Calculated properties

formula  space group  case  measured  theory  remark  volume [Å³/atom]
Sn<sub>4</sub>Ga<sub>2</sub>S  C2/m, No. 12  -  -  r2SCAN  -  23.9
CoPdNi  Imm2, No. 44  -  -  MACE-MPA-0 (machine-learned potential)  -  12.6
Ni<sub>4</sub>CuAgIn<sub>6</sub>  P2/m, No. 10  +2.4% uniaxial strain along [100]  -  PET-MAD-S 1.6 (machine-learned potential)  -  18.2
Ir<sub>4</sub>HgAl<sub>3</sub>  P4/mmm, No. 123  -  -  MACE-MPA-0 (machine-learned potential)  doubtful: it relaxed to a cell whose proportions differ from the given one's by over 8%  14.8
C<sub>6</sub>H<sub>5</sub>NO<sub>3</sub>  P2<sub>1</sub>/m, No. 11  at 1 GPa  C6H5NO3 (P21/m) at ambient pressure: volume = 9.91 Å³/atom (125 K, diffraction)  rVV10  -  9.1
Mn<sub>2</sub>SbN  P-6m2, No. 187  -  -  PBEsol  not the ground state  12.3
Ag2CdSiTe4  Aem2  -  -  PET-OMat-S (machine-learned potential)  -  32.8
MgIn<sub>2</sub>O<sub>4</sub>  Cmce, No. 64  -  -  HSE06  -  12.3